DFT results

## Mo12IrPt3 [Fm-3]
SevenNet-0 (machine-learned potential) results
E_f: -0.2 eV/atom

## K2TaNbO6 [Cm], ε_[001] = +2%, uniaxial
DD-r2SCANH results
theoretical bandgap: 4.0 eV
observed: unstrained KTa0.5Nb0.5O3 (alloy): band gap 3.6 eV

## C20H14N2O8 [P-1], pressure: 8 GPa
r2SCAN+D3(BJ) results
theoretical minimum vertical band gap: 1.640 eV

## NiAg8 [I4/mmm], shear strain of +2.25% between the [001] and [100] directions
SCAN results
remark: doubtful: the k-mesh, or the interpolation on it, may be too coarse
density of electronic states g(E) within roughly 0.2 eV on either side of the Fermi level: 0.319 states/eV per atom

## K2Pt4SeS5 [Cm]
HSE06 results
mean K-site bond distance (CN = 6): 3.386 Å

## Cu3In2Sn [Amm2]
SevenNet-0 (machine-learned potential) results
E_f: 0.1 eV/atom

## AlB2N3 [P63/m]
HSE06 results
theoretical minimum vertical band gap: 4.164 eV
reciprocal of the direction-averaged inverse hole effective mass: 1.184 m₀

## NbZnCd2In3 [C2/m]
r2SCAN+rVV10 results
density of electronic states g(E) within roughly 0.2 eV on either side of the Fermi level: 0.245 states/eV per atom

## WN [P63mc]
HSE03 results
density of electronic states g(E) within roughly 0.2 eV on either side of the Fermi level: 0.587 states/eV per atom
average band velocity magnitude at EF: 4.882 10⁵ m/s

## Ti2Zr2O [P4/mmm], +1.6% biaxial strain in the (110) plane
OFR2 results
R(589 nm): 60.13 %
n(589 nm): 3.116
absorption index k at 589 nm: 3.784
n(193 nm): 1.025
absorption index k at 193 nm: 1.866

## Ba2Zn2Se3S [Pm]
r2SCAN results
volume: 35 Å³/atom

## SnSi5Ge6 [C222]
PBEsol results
theoretical minimum vertical band gap: 0.395 eV

## RbIn3I4 [Cmmm]
PBEsol results
remark: without LO-TO splitting
highest Γ-point phonon frequency: 88 cm^-1

## GaB5P6 [P3m1], +3% biaxial strain in the (10-10) plane
r2SCAN results
c lattice constant: 17.07 Å
density: 3.167 g/cm^3
mean nearest-neighbor separation: 2.022 Å
min. B–1NN distance: 2.000 Å
first-shell B bond distance (max.): 2.042 Å
(10-10) out-of-plane strain: -0.950 %

## RhNiPt2Al4 [Imm2], ε_[010] = -0.8%, uniaxial
MACE-MPA-0 (machine-learned potential) results
remark: doubtful: it relaxed to a cell whose proportions differ from the given one's by over 8%
volume: 14 Å³/atom

## MoN [P63/mmc], +1.6% uniaxial strain along [1-100]
HSE06 results
volume: 10 Å³/atom
observed: unstrained MoN (P63mc): volume 10.01 Å³/atom (diffraction)